Computed values

N6Sc5Y (P-3m1) was studied in DFT (PBEsol), where its E_form equals -2.00 eV per atom.
Mg2PtAl (P63/mmc) was studied in HSE06 hybrid DFT, where its E_form equals -0.80 eV per atom.
Within DFT (PBEsol), Sc4Al3GaO12 (P-1) is found to have an E_form of -3.20 eV per atom.
CuKS (Cmcm) was studied in SevenNet-l3i5 (machine-learned potential), where its E_form equals -0.77 eV per atom.
Within SevenNet-0 (machine-learned potential), AgLu2Zr2 (I4/mmm) (remark: doubtful: it relaxed to a cell whose proportions differ from the given one's by over 8%) is found to have an E_form of -0.08 eV per atom.
Within r2SCAN+D3(BJ), PSSe2Zn (P-1) is found to have an E_form of -0.45 eV per atom.
Li3S3TaTe (R3m) was studied in SevenNet-0 (machine-learned potential), where its E_form equals -1.04 eV per atom.
Within PET-MAD-S 1.6 (machine-learned potential), Ga3NP2 (P63mc) is found to have an E_form of -0.33 eV per atom.
Pb4Se2SnTe3 (R3m) was studied in PET-OMat-S (machine-learned potential), where its E_form equals -0.45 eV per atom.
Cu2NbTa2W (Cmmm) was studied in HSE06 hybrid DFT, where its E_form equals 0.11 eV per atom.
AgAuSn (Imm2) was studied in HSE06 hybrid DFT (remark: doubtful: it relaxed to a cell whose proportions differ from the given one's by over 8%), where its E_form equals -0.06 eV per atom.
Al2MoTi2 (C2/m) was studied in PET-MAD-S 1.6 (machine-learned potential), where its E_form equals -0.31 eV per atom.
In the lab, InNi2Ti (Fm-3m) shows a formation enthalpy of -114 kJ/mol (298 K, direct reaction calorimetry). Within GAM, full-Heusler InNi2Ti is found to have an E_form of -0.34 eV per atom.
Within DFT (PBEsol), Al3Co4Sn (P4/mmm) is found to have an E_form of -0.41 eV per atom.
Cu2Ti (P6/mmm) was studied in DFT (PBEsol), where its E_form equals -0.13 eV per atom.
Within DFT (PBEsol), CrMo2NbO6 (R3) (remark: doubtful) is found to have an E_form of -1.92 eV per atom.
Within PET-MAD-S 1.6 (machine-learned potential), AgSb2F12 (P-1) (remark: doubtful: it includes the strain energy of another functional's geometry) is found to have an E_form of -2.20 eV per atom.
AgBaBiSe3 (P21/m) was studied in PET-MAD-S 1.6 (machine-learned potential), where its E_form equals -1.04 eV per atom.
La2InSi (P4/mmm) was studied in r2SCAN+D3(BJ), where its E_form equals -0.64 eV per atom.
Al2GaInP4 (Amm2) was studied in DFT-LDA (remark: doubtful: it includes the strain energy of another functional's geometry), where its E_form equals -0.43 eV per atom.
Within HSE06 hybrid DFT, AuTa (P4/mmm) is found to have an E_form of -0.02 eV per atom.
Al3CaRu2 (P4/mmm) was studied in DFT (PBEsol), where its E_form equals -0.48 eV per atom.
Experimentally, Au3Pd (alloy, Fm-3m) has a formation enthalpy of -32 kJ/mol (298 K, direct reaction calorimetry). Within r2SCAN meta-GGA, Au3Pd (I4/mmm) is found to have an E_form of -0.10 eV per atom.
IrCo3Al4 (P4/mmm) was studied in DFT-LDA, where its E_form equals -0.73 eV per atom.